Computed values

formula	symmetry	system	method	remark	result	experimental value
Ge2SSe	-	sheet, +4% uniaxial strain along a shortest lattice vector	HSE06 hybrid DFT	-	valence band maximum below the vacuum level 4.8 eV	-
LaAgW₂O₈	#12	(001) in-plane biaxial strain of -3%	HSE06@PBE	-	theoretical minimum direct band gap 4.759 eV	-
TaNbC₂	#166	-	PET-OMat-S (machine-learned potential)	-	atomic volume 11 Å³ per atom	-
LuInGa₂O₆	#8	-	DFT (PBE)	doubtful: it includes the strain energy of another functional's geometry	ΔEf -2.0 eV/atom	-
GeZrN2	P4/mmm	-	revTPSS	-	D(E) averaged from about 0.2 eV below to about 0.2 eV above EF 0.392 states/eV per atom; average electron speed at the Fermi level 7.064 10⁵ m/s	-
Ni₃B	#62	under an applied pressure of 6 GPa	r2SCAN meta-GGA	-	D(E) averaged from about 0.4 eV below to about 0.4 eV above EF 0.809 states/eV per atom	-
WMoO₆	#25	-	DFT (PBEsol)	-	mass per unit volume 5.597 g/cc; average nearest-neighbor distance 1.820 Å	-
ReSTe	P-6m2	-	PBE+D3(BJ)	-	net magnetization 0.1 Bohr magnetons per atom	-
NbP	#194	-	r2SCAN meta-GGA	-	D(E) averaged from about 0.2 eV below to about 0.2 eV above EF 0.498 states/eV per atom; average electron speed at the Fermi level 4.464 10⁵ m/s; energy difference ΔE with respect to the I41md phase 417.6 meV per atom	-
GeSiCSn	#8	-	PET-MAD-S 1.6 (machine-learned potential)	-	atomic volume 18 Å³ per atom	-
KLaHf₂O₆	#225	under an applied pressure of 3 GPa	r2SCAN meta-GGA	-	theoretical minimum direct band gap 3.307 eV	-
cubic perovskite CsCdF3	Pm-3m	-0.8% biaxial strain in the (001) plane	PW91	doubtful	reciprocal of the direction-averaged inverse hole effective mass 1.017 m₀	-
PbSi₃C₂Ge₂	#8	(001) in-plane biaxial strain of -0.5%	DFT (PBEsol)	-	D(E) averaged from about 0.2 eV below to about 0.2 eV above EF 0.234 states/eV per atom; E_strain 0.543 meV per atom; average of the two in-plane principal stresses (tension taken as positive) -0.892 GPa	-
Pb₄SSe₂Te	#160	-	LAK	doubtful	electron band mass 0.18 m₀	-
AlCu	Pmmn	-	r2SCAN meta-GGA	-	lowest zone-center optical phonon frequency (negative if imaginary) 122.6 cm⁻¹	-
VAsF	#65	-	MACE-MPA-0 (machine-learned potential)	not the ground state	lowest zone-center optical phonon frequency (negative if imaginary) -111.3 cm⁻¹	-
CO₂	#225	-	DFT-LDA	-	mass per unit volume 3.488 g/cc; average nearest-neighbor distance 1.895 Å; lattice parameter a 4.376 Å; minimum distance from C to any other atom 1.895 Å	CO2 (cubic, Pa-3): density = 1.56 g/cm³ (194 K)
rock-salt SnSe	-	-	r2SCAN meta-GGA	-	mass per unit volume 6.019 g/cc; average nearest-neighbor distance 3.010 Å; lattice parameter a 6.020 Å; average Sn-site bond length (6 nearest neighbors) 3.010 Å	a = 6.02 Å (cF8); SnSe (Pnma): density = 6.179 g/cm³ (273 K)
BaAg₂ZrTe₄	#35	+3% uniaxial strain parallel to [100]	HSE03	-	theoretical minimum direct band gap 1.934 eV	-
GaPO₄	#82	at the lattice parameters of AlPO₄	DFT (PBEsol)	without LO-TO splitting	maximum zone-center phonon frequency (no LO-TO splitting) 1034 cm⁻¹	-
TaMoSe₄	#187	(0001) in-plane biaxial strain of -2.25%	vdW-DF-cx	-	D(E) averaged from about 0.2 eV below to about 0.2 eV above EF 0.443 states/eV per atom	-
Ga₂PN	#115	-	DFT (PBE)	-	mass per unit volume 4.831 g/cc; average nearest-neighbor distance 2.149 Å; lattice parameter a 3.585 Å; lattice constant c 9.864 Å; average N-site bond length (4 nearest neighbors) 2.055 Å	-
WTe₂	-	2D slab, in-plane strain: -1.6%, biaxial	DFT (PBE)	-	theoretical band-gap energy 0.0 eV	-
LiAu₂As₂	#139	-	PET-OMAD-S (machine-learned potential)	-	ΔEf 0.0 eV/atom	-
MoP	#187	under an applied pressure of 2.5 GPa	DFT-LDA	without LO-TO splitting	maximum zone-center phonon frequency (no LO-TO splitting) 427 cm⁻¹	MoP (P-6m2) at ambient pressure: highest zone-centre phonon = 409 cm⁻¹ (single crystal, Raman at room temperature)
InGa₂AsSb₂	#119	+1% uniaxial strain parallel to [100]	r2SCAN meta-GGA	doubtful: the gap is so narrow that the bands may be crossed or inverted	theoretical minimum direct band gap 0.018 eV	-
Mo3WS8	Imm2	+2% biaxial strain in the (010) plane	GFN1-xTB (tight binding)	doubtful: it relaxed to a cell whose proportions differ from the given one's by over 8%	E_strain 8.517 meV per atom; average of the two in-plane principal stresses (tension taken as positive) 3.749 GPa	-
InAlMgO₄	#160	[112̄0]–[0001] shear strain: +3%	DFT-LDA	-	electron band mass 0.32 m₀	-
ZnCd₃Se₂Te₂	#156	-	DFT (PBE)	-	lowest zone-center optical phonon frequency (negative if imaginary) 25.91 cm⁻¹	-
Mg₅Zn₂O₇	#12	-	SevenNet-0 (machine-learned potential)	-	ΔEf -2.3 eV/atom	-
alpha-TeVO₄	-	-	DFT (PBE)	-	atomic volume 13 Å³ per atom	volume = 12.78 Å³/atom (diffraction)
Al₂AsSb	#160	-	r2SCAN meta-GGA	without LO-TO splitting	maximum zone-center phonon frequency (no LO-TO splitting) 363 cm⁻¹	-